With PET-OMat-S (machine-learned potential), we obtain for Al2CoLa in No. 65 (+2% biaxial strain in the (001) plane) a cell volume per atom of 20 A^3/atom.
With r2SCAN, we obtain for Co2H6SnZr in No. 38 (no spin) (remark: doubtful: it includes the strain energy of another functional's geometry) an E − E(FM start) of 189.2 meV per Co atom.
With r2SCAN+D3(BJ)-ATM, we obtain for titanium orthosilicate in No. 113 a cell volume per atom of 9 A^3/atom.
Calculations on SiW in No. 65 with PBEsol yield a D_calc of 12.38 g/cm^3, an average nearest-neighbor distance of 2.540 Å, a lattice parameter a of 3.224 Å, a lattice constant b of 4.494 Å, a c-axis length of 3.926 Å and a mean Si-site bond distance (CN = 14) of 2.829 Å.
Calculations on SnBi in Fm-3m with r2SCAN yield a polycrystalline Poisson's ratio ν (Hill average) of 0.286, a polycrystalline longitudinal sound velocity of 3.147 km/s, an aggregate shear-wave velocity V_S of 1.723 km/s and a Θ_D (elastic) of 181.2 K.
Calculations on Ru3Ta in No. 194 with PET-OMat-S (machine-learned potential) yield a cell volume per atom of 15 A^3/atom.
With r2SCAN, we obtain for Sr2HfTiO6 in Amm2 an E_f of -3.6 eV/atom.
With r2SCAN+D3(BJ), we obtain for Cl2LiMg in No. 123 (at 10 GPa) a c44 of -6.45 GPa.
Calculations on InB2N2P in P3m1 with MACE-MPA-0 (machine-learned potential) yield an E_f of -0.1 eV/atom.
Calculations on Hf2O8TiW in No. 47 with HSE06 yield a maximum atom-resolved spin moment of 1.666 μ_B.
With rSCAN, we obtain for GeHfSi3Ti3 in No. 6 a density of electronic states g(E) within roughly 0.2 eV on either side of the Fermi level of 0.274 states/eV per atom.
In experiments on unstrained Ge (Fd-3m), the volume is 22.64 Å³/atom (298 K, diffraction). Calculations on lonsdaleite germanium (+3.6% biaxial strain in the (10-10) plane) with GFN1-xTB (tight binding) yield a cell volume per atom of 26 A^3/atom.
With r2SCAN, we obtain for MnO6Se2 in No. 14 (+1.5% uniaxial strain along [001]) a cell volume per atom of 14 A^3/atom.
With PBE, we obtain for Hf2S in P63/mmc (-0.5% biaxial strain in the (11-20) plane) a strain along the (11-20) plane normal of 0.465 %.
Calculations on GeLaO8SiTa in No. 119 (-1.5% biaxial strain in the (100) plane) with PET-OMAD-S (machine-learned potential) yield a cell volume per atom of 12 A^3/atom.
With PBEsol, we obtain for B4CoFe2Ni in No. 6 (+2% biaxial strain in the (010) plane) (remark: doubtful) a ΔE vs. the undeformed cell of 7.334 meV atom⁻¹.